Calculated properties

## CaCuO(BO3) (Pmma)
r2SCAN results
formation enthalpy: -2.01 eV per atom

## CaAuBi (F-43m)
HSE06 results
calculated electronic band gap: 0.00 eV

## KAu2Zn3 (P6/mmm)
r2SCAN results
volume: 20.3 Å³ per atom

## Tl2BiF5 (Cmcm)
r2SCAN results
formation enthalpy: -2.23 eV per atom

## KBiIn2O6 (C2/m)
r2SCAN results
calculated density: 5.28 g/cm3
signed distance to the hull of all other phases (positive above): 56 meV per atom
cohesive energy: 4.01 eV per atom

## GdRh3B2 (P6/mmm)
r2SCAN results
net magnetic moment μ: 1.21 Bohr magnetons per atom
lab value: saturation moment per atom = 1.283 μB

## Na5ScO4 (Pmmn)
r2SCAN results
formation enthalpy: -2.03 eV per atom

## NaLi2AlF6 (P42/n)
r2SCAN results
ε_∞ (r2SCAN): 1.92